Computed values

Crystal  Symmetry  System  Functional  Remark  Result  measured
orthorhombic Sr-Li-Pd compound SrLi2Pd  Cmcm, no. 63  -  HSE06  -  elastic Debye temperature θD 223.3 K  -
orthorhombic Li3NpO4 (lithium neptunium oxide)  Fmmm, no. 69  -  HSE06  -  maximum local spin moment 1.734 μB  -
monoclinic C10H4Br2N4S4  P21/c, no. 14  under 4 GPa pressure  TASK  -  harmonic mean of the directional hole effective masses 1.105 m_e  -
tetragonal Co-Ni-Cu compound CoNi3Cu4  P4mm, no. 99  -  OFR2  -  magnetic moment per atom 0.40 μB/atom  -
rhombohedral Hf3WS4Se4  R3m, no. 160  -  HSE06  -  calculated electronic band gap 0.00 eV  -
chalcopyrite AlCuSe2  I-42d, no. 122  -  GGA-PBEsol  -  harmonic mean of the directional hole effective masses 0.317 m_e  -
monoclinic Pd2AgS4 (palladium silver sulfide)  P2/m, no. 10  -  MACE-MPA-0 (machine-learned potential)  -  enthalpy of formation -0.16 eV/atom  -
monoclinic La3In2Ge4 (lanthanum indium germanide)  C2/m, no. 12  -  GGA-PBEsol  -  enthalpy of formation -0.64 eV/atom  -
Bi2SiN2O2  P-3m1  -  LDA  without LO-TO splitting  highest optical phonon frequency at Γ 1244 cm⁻¹  -
beta-HgS  F-43m  -  r²SCAN  -  cell length a 5.938 Å; mass density 7.380 g cm⁻³; ⟨dNN⟩ 2.571 Å; minimum first-shell distance around S 2.571 Å; longest S–neighbour distance in the first coordination sphere 2.571 Å  a = 5.852 Å (β), density = 7.73 g/cm³ (cubic, black, 293 K)
BaAgCuBi2  P4/nmm  -  r²SCAN  -  N(E) within ~0.2 eV of EF 0.379 states/eV per atom  -
hexagonal ZrNbGaC (zirconium niobium gallium carbide)  P-6m2, no. 187  -  r²SCAN  -  mass density 7.094 g cm⁻³; ⟨dNN⟩ 2.397 Å; cell length a 3.219 Å; length of lattice vector c 13.87 Å; ⟨dNN⟩ (Zr site, 3-fold coordination) 2.277 Å  -
trigonal Ga6P3AsSb2  P3m1, no. 156  -  r2SCANh  -  calculated minimum vertical band gap 0.403 eV  -
rhombohedral ordered Ga0.75Al0.25P0.625Sb0.375  R3m, no. 160  -  PET-OMAD-S (machine-learned potential)  -  elastic stiffness coefficient c44 31.17 GPa; Poisson's ratio νH in the Hill approximation 0.279; Vickers hardness (empirical model) 5.076 GPa; speed of sound (longitudinal, polycrystalline) 4.969 km s⁻¹; shear sound speed (polycrystalline) 2.750 km s⁻¹; elastic Debye temperature θD 319.9 K  -
hexagonal Sr-Mg-Al compound SrMgAl4  P6/mmm, no. 191  -  GGA-PBEsol  -  elastic Debye temperature θD 356.6 K  -
triclinic C16H10ZnN4O2  P-1, no. 2  -  HSE06+D3  -  mean atomic volume 10.0 Å3/atom  -
monoclinic Mg3Zn4Te7 (magnesium zinc telluride)  Cm, no. 8  in the unit cell of Cd3Zn4Te7  HSE06  -  calculated minimum vertical band gap 2.458 eV; arithmetic mean of the Voigt and Reuss shear moduli 18.51 GPa; E_VRH 48.01 GPa; Poisson's ratio νH in the Hill approximation 0.296; speed of sound (longitudinal, polycrystalline) 3.725 km s⁻¹; shear sound speed (polycrystalline) 2.004 km s⁻¹  -
tetragonal MgBePb2P4 (magnesium beryllium lead phosphide)  I-4, no. 82  -  GGA-PBEsol  -  arithmetic mean of the Voigt and Reuss shear moduli 29.98 GPa; E_VRH 77.30 GPa; elastic stiffness coefficient c11 82.97 GPa; elastic stiffness coefficient c12 49.25 GPa; elastic stiffness coefficient c13 47.49 GPa  -
Sr2CaMgCl8  Cmmm  -  MACE-MPA-0 (machine-learned potential)  -  bulk modulus B0 30 GPa  -
trigonal CrNb3C2N2  P3m1, no. 156  -  GGA-PBEsol  -  magnetic moment per atom 0.20 μB/atom  -
MgSn2I6  C2/m  -  LDA  -  harmonic mean of the directional hole effective masses 1.075 m_e; arithmetic mean of the Voigt and Reuss shear moduli 7.76 GPa; E_VRH 20.96 GPa; Poisson's ratio νH in the Hill approximation 0.350  -
tetragonal Mo-Fe-Ga compound MoFeGa  I4mm, no. 107  -  HSEsol  doubtful  N(E) within ~0.2 eV of EF 0.483 states/eV per atom; average vF 4.488 10⁵ m/s; arithmetic mean of the Voigt and Reuss shear moduli 119.7 GPa; E_VRH 309.5 GPa; elastic stiffness coefficient c11 396.3 GPa; elastic stiffness coefficient c12 161.2 GPa  -
calcium ferrite-type Al2CaO4  -  -  r2SCANh  -  calculated electronic band gap 6.43 eV  -
orthorhombic Lu-Pd-Al compound LuPdAl  Pnma, no. 62  -  r²SCAN  -  N(E) within ~0.4 eV of EF 0.442 states/eV per atom  -
Fe3Al  I4/mmm  -2% biaxial strain in the (001) plane  SevenNet-l3i5 (machine-learned potential)  -  mean atomic volume 12.0 Å3/atom  -
orthorhombic ScCl3 (scandium chloride)  Pmmn, no. 59  -  rev-vdW-DF2  -  mean atomic volume 24.9 Å3/atom  ScCl3 (R-3): volume = 26.11 Å³/atom (293 K, diffraction)
tetragonal Ru-Co-Cu-Al compound RuCoCuAl  P4mm, no. 99  -  MACE-MPA-0 (machine-learned potential)  -  elastic stiffness coefficient c44 124.5 GPa; Poisson's ratio νH in the Hill approximation 0.318  -
monoclinic Ca5P8 (calcium phosphide)  C2/m, no. 12  ε_biax = +2% in the (001) plane  LDA  -  harmonic mean of the directional hole effective masses 0.669 m_e  -
Pb2Hf7O16  R-3  -  SevenNet-0 (machine-learned potential)  -  elastic stiffness coefficient c44 80.19 GPa; Poisson's ratio νH in the Hill approximation 0.340; speed of sound (longitudinal, polycrystalline) 5.176 km s⁻¹; shear sound speed (polycrystalline) 2.550 km s⁻¹; elastic Debye temperature θD 363.9 K  -
monoclinic C6H3I3  C2/c, no. 15  -  HSE06+D3  -  calculated electronic band gap 3.41 eV  -
MoPt3Cu2  P4/mmm  -1% biaxial strain in the (001) plane  PBEsol+SOC  doubtful  N(E) within ~0.2 eV of EF 0.652 states/eV per atom  -
Ti3WCu3  R3m  -  r²SCAN  -  mass density 8.324 g cm⁻³; ⟨dNN⟩ 2.639 Å; cell length a 2.790 Å; length of lattice vector c 45.99 Å; ⟨dNN⟩ (W site, 12-fold coordination) 2.857 Å  -